U2O2Te (I4/mmm) by DFT (r2SCAN) => net spin moment 1.20 μB/atom
orthorhombic FeGe2SeTe2 (Immm, No. 71) by TM (remark: not the ground state) => net spin moment 0.60 μB/atom
HNiOF (R3m), spins parallel by sX-LDA => net spin moment 0.50 μB/atom
FeNi12Ag3 (P4/mmm) by HSE12s (remark: doubtful: the cells may be in different spin or electronic states, so their differences needn't come from the stated change) => net spin moment 0.96 μB/atom
stannite CoCu2GeSe4 by DFT-PBEsol (remark: not the ground state) => net spin moment 0.30 μB/atom
rhombohedral RuLaBa2O6 (R-3, No. 148) by DFT (r2SCAN) => net spin moment 0.30 μB/atom
cubic MnMgF6 (Fm-3m, No. 225), spins up-up-down-down by PBEsol+U => net spin moment 0.00 μB/atom
tetragonal GaRuMn2 (P4/mmm, No. 123) by PBEsol+SOC => net spin moment 0.00 μB/atom; vs observed: GaRuMn2 (C1b, F-43m): saturation moment per atom = 0.1 μB (cubic film)
cubic Al6Mn2CeLa (Fm-3m, No. 225) by WC => net spin moment 0.00 μB/atom
mu-Nb6Fe7 (R-3m) by DFT-PBEsol => net spin moment 0.55 μB/atom
tetragonal MnMg7O8 (P4/mmm, No. 123) by OFR2 => net spin moment 0.31 μB/atom
tetragonal Al5Cu3NiCo (P4mm, No. 99) by vdW-DF-C09 => net spin moment 0.05 μB/atom
tetragonal Cu2PtMn (P4/mmm, No. 123), at 10 GPa by DFT-PBEsol => net spin moment 1.12 μB/atom
tetragonal Al4NiCo2Ru (P4/mmm, No. 123), +2.4% biaxial strain in the (100) plane, other dimensions held by DFT (r2SCAN) => net spin moment 0.12 μB/atom
tetragonal NiCoPt6Fe4 (P4/mmm, No. 123), at 6 GPa by DFT (r2SCAN) => net spin moment 1.47 μB/atom
VPtSe3Te (Cm), +3% biaxial strain in the (100) plane, other dimensions held by r2SCAN+D3(BJ) => net spin moment 0.17 μB/atom
FeIrPdGa (F-43m) by DFT-PBEsol (remark: doubtful) => net spin moment 0.86 μB/atom
rhombohedral CrLi2NaF6 (R-3, No. 148) by DFT (r2SCAN) => net spin moment 0.30 μB/atom
tetragonal VNb2N3 (I4/mmm, No. 139) by DFT-PBEsol => net spin moment 0.11 μB/atom
U2CoPtSn (Pmc21) by PBEsol+SOC (remark: doubtful) => net spin moment 0.37 μB/atom
tetragonal Pb2Co4MnTi (P4/nmm, No. 129) by DFT (LDA) => net spin moment 0.87 μB/atom
L10 FeNi (P4/mmm, No. 123), +2.25% shear strain between [001] and [100] by PBEsol+SOC => net spin moment 1.57 μB/atom; vs observed: unstrained Fe0.5Ni0.5 (alloy, Fm-3m): saturation moment per atom = 1.65 μB (magnetisation)
monoclinic manganese molybdate (C2/c, No. 15) by rVV10 (remark: not the ground state) => net spin moment 0.83 μB/atom
trigonal Ga2Rh3Mn (P-3m1, No. 164), spins up-down-up-down by WC => net spin moment 0.00 μB/atom